Simulation summary

formula & space group & case & theory & result & experiment \\
\hline
As3GaIn2(100) surface & Cmc21, orthorhombic & d_slab = 4.1 Å & rev-vdW-DF2 & electron affinity 3.48 eV & - \\
Y3GaS6 & Cmc21 & Pb substituting for Ga, 1 in 4 & DD-r2SCANH & calculated widest gap near the Fermi level 1.353 eV; calculated gap between filled and empty levels 1.181 eV; net spin moment of the cell 1 μB; largest spin moment on one atom 0.280 μB & undoped Y3GaS6 (Cmc21): band gap = 2.88 eV (powder, optical absorption edge) \\
Hf3Pt2Se10 & C2/m & sheet, 2 layers & vdW-DF-C09 & ionization potential 5.44 eV & - \\
GaS3SeZr2 & C2/m, monoclinic & - & PET-OMat-S (machine-learned potential) & energy of formation -1.26 eV per atom & - \\
ordered GeSe0.5Te0.5 & Pmc21, orthorhombic & - & rev-vdW-DF2 & mean electron mass 0.21 electron masses & - \\
AlO6ScY2 & C2/m, monoclinic & point defect S_O (3-fold site), 1 out of 36 & PBEsol0 & calculated widest gap near the Fermi level 6.109 eV; calculated gap between filled and empty levels 6.109 eV & - \\
ordered Sn0.4Ge0.6 & I41, tetragonal & neutral point defect Ge_i, 30-atom simulation cell & LAK & density of states within about 0.4 eV of the Fermi level 0.147 states/eV per atom & - \\
Hf2GaAl3 & R-3m & Mn substituting for Hf, 1 in 8 & GGA-PBEsol & substitution energy 1.94 eV & - \\
Mg15Y & P-6m2, hexagonal & point defect Cd_Mg (site 1 of 5), 1 out of 45 & SG4 & substitution energy -0.23 eV & - \\
Co4Ge6Sr & - & (001) thin film, thickness ≈ 8 Å, indices referred to the ordered cell, Si substituted for the outermost Ge & vdW-DF-cx & ionization potential 4.36 eV & - \\
Na3VBr6 & C2 & - & PET-OMat-S (machine-learned potential) & bulk modulus 9 GPa & - \\
ordered Zr2.5Ti0.5O4 & Cmmm, orthorhombic & - & r2SCAN meta-GGA & reflectance at 589 nm 63.16 %; refractive index at 589 nm 2.135; extinction coefficient at 589 nm 3.654; refractive index at 193 nm 2.096; extinction coefficient at 193 nm 0.437 & - \\